Calculated properties

Within PBE+D3, MgZnO2 in R3m, no. 160 is found to have an atomic volume of 12.1 A^3/atom. HfFeB in P-62m, no. 189 was studied in optB88-vdW, where its atomic volume equals 11.8 A^3/atom. Ti2TaWCo8 in R3m, no. 160 was studied in PBE, where its atomic volume equals 12.3 A^3/atom. Within PBE, MnCoNi6 in C2/m, no. 12 (-0.5% (001) biaxial strain) is found to have an atomic volume of 11.1 A^3/atom. Within r2SCAN, Ba2SbNbO6 in Amm2, no. 38 (under 7.5 GPa) is found to have an atomic volume of 14.2 A^3/atom. Within r2SCAN, C15 LaAl2 (under 1.5 GPa) is found to have an atomic volume of 21.9 A^3/atom. In experiments on KCuO (I-4m2) at ambient pressure, the volume is 19.82 Å³/atom (diffraction). KCuO in C2/c, no. 15 (under 2.5 GPa) was studied in PBEsol, where its atomic volume equals 17.9 A^3/atom. Sr2ZrSnO6 in P4/mbm, no. 127 was studied in PBEsol, where its atomic volume equals 13.5 A^3/atom. Experiment gives unstrained SiO2 (P3121) a volume of 12.62 Å³/atom (diffraction). Within PBEsol, low quartz (SiO2) (-0.5% (0001) biaxial strain) is found to have an atomic volume of 12.7 A^3/atom. AlGaN2 in P3m1 (-1% uniaxial strain along [1-100]) was studied in PBE, where its atomic volume equals 11.1 A^3/atom. TiTa2NbSi8 in Pmm2, no. 25 was studied in PBE, where its atomic volume equals 14.9 A^3/atom. Within CHGNet 0.3.0+D3(BJ) (machine-learned potential), Mg3Zn5O8 in Imm2, no. 44 (+0.75% (010) biaxial strain) is found to have an atomic volume of 12.6 A^3/atom.